## MgGa2SiN4 (I-42m)
DFT (r2SCAN) results
V/N: 10.9 A^3/atom

## AlAgSi3O8 (P-1)
DFT (r2SCAN) results
bulk modulus: 79 GPa

## HoPO4 (P21/c)
hybrid DFT (HSE06) results
V/N: 11.2 A^3/atom
experiment: HoPO4 (I41/amd): volume = 11.86 Å³/atom (diffraction)

## ZnNb4C2 (P63/mmc)
DFT (r2SCAN) results
formation energy per atom: -0.48 eV atom⁻¹

## LaMn2Si2 (I4/mmm), (001) surface
DFT (r2SCAN) results
work function Φ: 2.23 eV

## Sn3Au2 (P63/mmc)
r2SCAN+rVV10 results
V/N: 23.9 A^3/atom

## ordered MgTe0.25Se0.5S0.25 (R3m)
hybrid DFT (HSE06) results
theoretical band gap: 1.07 eV

## Sn3Rb2O7 (P-1)
DFT (r2SCAN) results
magnetic moment per atom: 0.00 Bohr magnetons per atom

## NbTi3C (C2/m), interstitial gallium atom
DFT (r2SCAN) results
M_tot(host cell + one Ga atom) − M_tot(host cell): 0.00 μB

## NbNaO3 (Pnma)
hybrid DFT (HSE06) results
theoretical direct gap E_g^dir: 3.63 eV
theoretical energy gap including spin-orbit interaction: 3.63 eV
experiment: NbNaO3 (Pbcm): smallest direct gap = 4.45 eV (295 K, spectroscopic ellipsometry); NbNaO3 (orthorhombic perovskite, Pbcm): band gap = 3.45 eV

## Bi7Ni8CrY8 (F-43m)
DFT (r2SCAN) results
magnetic moment per atom: 0.00 Bohr magnetons per atom

## (001)-oriented AlNi2Lu2 surface (Immm), spin-restricted
r2SCAN+rVV10 results
surface energy per unit area: 1.64 J/m^2

## VZnBiO5 (P21/c)
hybrid DFT (HSE06) results
formation energy per atom: -1.85 eV atom⁻¹

## AlZnNi3Y (P-62m)
DFT (r2SCAN) results
surface energy weighted by Wulff facet area fractions: 1.786 J/m^2
flatness of the crystal's equilibrium form: 1
elongation ratio of the Wulff shape: 1.03
ECS sphericity: 0.97
E_form (5 nm NP): -0.297 eV atom⁻¹

## Ni3Gd2Si (P63/mmc)
r2SCAN+rVV10 results
remark: the magnetic order is undecided
magnetic moment per atom: 0.00 Bohr magnetons per atom

## Ga2Sr3O6 (I4/mmm)
hybrid DFT (HSE06) results
V/N: 13.6 A^3/atom

## Ca7V3N9 (P21/m), (100) surface
DFT (r2SCAN) results
surface energy per unit area: 1.25 J/m^2

## (100)-oriented Ta2Ni4O9 surface (Pbcn)
DFT (r2SCAN) results
E_vac − E_VBM: 5.72 eV

## Ca2In (P63/mmc)
DFT (r2SCAN) results
mass per unit volume: 3.40 g cm⁻³
decomposition energy (negative if stable): 26 meV/atom
cohesion energy: 2.63 eV atom⁻¹
DOS at E_F: 1.16 per eV per atom

## (10-1)-oriented Sc6Se5 surface (C2/m)
r2SCAN+rVV10 results
work function Φ: 3.18 eV

## Pr2Ir3Al (R-3m), (11-23) surface
DFT (r2SCAN) results
surface energy per unit area: 1.53 J/m^2

## (110)-oriented Cr2W surface (Fd-3m), spin-restricted
DFT (r2SCAN) results
surface energy per unit area: 3.50 J/m^2

## GaReV6 (Pm-3)
DFT (r2SCAN) results
shear modulus: 87 GPa
E: 230 GPa

## (100)-oriented CaTe2O5 surface (P21/c)
DFT (r2SCAN) results
surface energy per unit area: 0.33 J/m^2

## B2 AlIr (Pm-3m), species: O2
DFT (r2SCAN) results
energy released on O2 uptake: 8.26 eV per molecule
gravimetric O2 uptake in the first step: 10.9 %

## BiEr (Fm-3m)
revTPSS results
remark: 4f moments left out
magnetic moment per atom: 0.00 Bohr magnetons per atom

## Fe7Si4O16 (P1)
r2SCAN+U results
theoretical direct gap E_g^dir: 0.70 eV

## Ti3AlCa4Si4O19F (P-1)
DFT (r2SCAN) results
magnetic moment per atom: 0.00 Bohr magnetons per atom

## (101)-oriented GaPt3La2Si4 surface (Ibam)
RPBE results
RPBE ΔE_ads(*H): -0.24 eV

## InNb2C MAX phase
DFT (r2SCAN) results
formation energy per atom: -0.53 eV atom⁻¹

## Fe8Al (I4/mmm)
DFT (r2SCAN) results
elongation ratio of the Wulff shape: 1.01
flatness of the crystal's equilibrium form: 1
surface energy weighted by Wulff facet area fractions: 2.35 J/m^2
E_form (5 nm NP): 0.154 eV atom⁻¹
ECS sphericity: 0.97

## FeB-type TiSi (Pnma), isolated As impurity
DFT (r2SCAN) results
dilute heat of solution of As: -0.34 eV
ΔH_sol(As) at saturation: 0.77 eV
misfit volume of As: 1.9 Å³